Computed values

SnGe3S4 in Pm by GW (G₀W₀@PBE) → theoretical direct gap E_g,dir 1.562 eV; vs experiment: Ge0.75Sn0.25S (Pnma): smallest direct gap = 1.43 eV (nanostructure, diffuse reflectance)
Mn3RuTe8 in R-3 by DFT (PBEsol) → unit-cell parameter a 8.960 Å, lattice constant c 10.98 Å, mass per unit volume 8.393 g/cm³, nearest-neighbor distance averaged over all atoms 2.604 Å
CoRuV4 in P4/mmm by SevenNet-0 (machine-learned potential) → volume 15 Å³ per atom
alpha-quartz silica in P3221 by revPBE → volume 13 Å³ per atom; vs experiment: volume = 12.56 Å³/atom (diffraction)
HfGeSi2O8 in Pm, (010)-plane biaxial strain: +3%, cell clamped out of plane by PBE0@PBE → theoretical direct gap E_g,dir 4.384 eV
PbGe2Te3 in P-3m1, ε_biax = -0.5% in the (0001) plane by DFT (PBE) → unit-cell parameter a 4.331 Å, lattice constant c 10.88 Å, mass per unit volume 6.909 g/cm³, nearest-neighbor distance averaged over all atoms 3.050 Å, shortest Ge–neighbor distance in the first coordination shell 3.007 Å, longest Ge bond length in the first coordination shell 3.018 Å
Sn3Co9Sc3Si2 in P-62m by DFT (PBE) → unit-cell parameter a 9.090 Å, lattice constant c 3.379 Å
9R Li in R-3m by MEAM (force field) (remark: without LO-TO splitting) → highest phonon wavenumber at q = 0 (without LO–TO splitting) 227 cm^-1